Computed values

hexagonal ordered W0.5Mo0.5SeTe (P-6m2, No. 187) by SevenNet-0+D3(BJ) (machine-learned potential) → atomic volume 22 Å³ per atom
hexagonal CHfMoN (P-6, No. 174), under an applied pressure of 12 GPa by WC → computed band gap 0.0 eV
CsCl-type InRh (Pm-3m) by MACE-MPA-0 (machine-learned potential) (remark: without LO-TO splitting) → highest phonon wavenumber at q = 0 (without LO–TO splitting) 160 1/cm
tetragonal Cr2KLaO6 (P4/mmm, No. 123), under an applied pressure of 2 GPa by GGA-PBEsol → DOS within ~0.2 eV of E_F 0.516 states/eV per atom, electron spin polarization in an energy window around E_F 98.89 %, maximum spin magnetic moment on a single atom 1.899 μ_B
orthorhombic ordered Cu3Al0.5Ga0.5 (Pmm2, No. 25) by GGA-PBEsol → D_calc 8.258 g/cm³, average nearest-neighbor distance 2.559 angstrom, lattice parameter a 4.175 angstrom, b lattice parameter 5.143 angstrom, c-axis lattice parameter 4.476 angstrom, mean bond length between the Al site and its 12 nearest neighbours 2.571 angstrom
hexagonal CaGaLi (P-6m2, No. 187), cell parameters taken from LiCaSn by GGA-PBEsol → lowest zone-center optical phonon frequency (negative if imaginary) 44.99 1/cm
rhombohedral ordered ZnSe0.5Te0.5 (R3m, No. 160) by DFT-LDA → atomic volume 25 Å³ per atom
orthorhombic AlAs2Ga2P (Imm2, No. 44) by GGA-PBE → ΔE_f -0.4 eV per atom
w-indium mononitride, (11-20) biaxial strain, ε = -1.2% by MACE-MPA-0 (machine-learned potential) → atomic volume 16 Å³ per atom; vs lab value: unstrained InN (P63mc): volume 15.39 Å³/atom (diffraction)
trigonal HfNbS6Zr (P3m1, No. 156) by PBE+D3(BJ) → ΔE_f -1.5 eV per atom
tetragonal ordered Ba0.5Sr0.5F2 (P4/nmm, No. 129), (001) biaxial strain, ε = -0.5% by GGA-PBEsol → atomic volume 17 Å³ per atom
Ga3ScAl2N6 (P31m), +0.5% biaxial strain in the (0001) plane by GGA-PBE → computed lowest direct bandgap 2.679 eV
rhombohedral ordered AlP0.5As0.5 (R3m, No. 160) by GGA-PBEsol → harmonic mean of the directional hole effective masses 0.282 m_e, relative energy E_rel (reference: Cm structure) 0.87 meV per atom
tetragonal ordered Sn0.5Ge0.25Si0.25 (P-4m2, No. 115), under an applied pressure of 1.5 GPa by PET-MAD-S 1.6 (machine-learned potential) → lowest zone-center optical phonon frequency (negative if imaginary) 50.66 1/cm
trigonal Al4B2N3Sb3 (P3m1, No. 156), cell parameters taken from Al4B2N3As3 by revTPSS → DOS within ~0.4 eV of E_F 0.264 states/eV per atom
orthorhombic potassium metaarsenite (Pbcm, No. 57), (100) biaxial strain, ε = +1% by GGA-PBEsol → atomic volume 18 Å³ per atom; vs lab value: unstrained KAsO2 (Pbcm): volume 18.03 Å³/atom (diffraction)